{"formula": "tetragonal Ag8Ta3Nb4AsO24", "sg": "I4/mmm", "case": "(114) face", "xc": "r2SCAN", "remark": "perhaps lowered by a distortion", "specific surface energy [J m⁻²]": 0.8}
{"formula": "rhombohedral Ni(OH)F", "sg": "R3m", "xc": "r²SCAN+U+rVV10", "remark": "the magnetic order is undecided", "maximum on-site magnetic moment [μB]": 1.71, "saturation magnetisation μ_0M_s [T]": 0.00, "energy change from FM to the most stable non-FM ordering [meV per magnetic atom]": 0.0}
{"formula": "triclinic Ba4TiN4", "sg": "P-1", "xc": "r2SCAN", "shear elastic modulus [GPa]": 20, "Young's modulus of elasticity [GPa]": 54}
{"formula": "tetragonal MnNiAl2", "sg": "P4/mmm", "xc": "r2SCAN", "formation enthalpy [eV atom⁻¹]": -0.5}
{"formula": "orthorhombic BaMg2O3", "sg": "Immm", "xc": "r²SCAN, quasi-harmonic to first order", "mean linear thermal expansion coefficient at room temperature from r2SCAN [10⁻⁶/K]": 11.4, "mean linear CTE (300–1000 K, r2SCAN) [10⁻⁶/K]": 13.1, "average Grüneisen parameter at room temperature (r2SCAN)": 1.54, "(∂P/∂T)_V at room temperature (r2SCAN) [MPa/K]": 3.85}
{"formula": "trigonal Ba5Nb4O15", "sg": "P-3m1", "expt.": "smallest direct gap 3.9 eV (powder, diffuse reflectance), band gap 3.85 eV (layered perovskite)", "xc": "HSE06", "calculated minimum direct energy gap [eV]": 4.17, "calculated E_gap with SO coupling [eV]": 4.13}
{"formula": "Zr3Al", "sg": "P63/mmc", "expt.": "Zr3Al (Pm-3m): density 5.971 g/cm³ (X-ray density)", "xc": "r2SCAN", "D_calc [g/cm3]": 5.92, "E_hull (compound itself excluded from the hull) [meV atom⁻¹]": 9, "cohesive energy [eV atom⁻¹]": 5.47, "total density of states (TDOS) at EF [per eV per atom]": 0.60}
{"formula": "Pd4B", "sg": "C2/c", "case": "(100) surface", "xc": "RPBE", "work function φ [eV]": 4.7}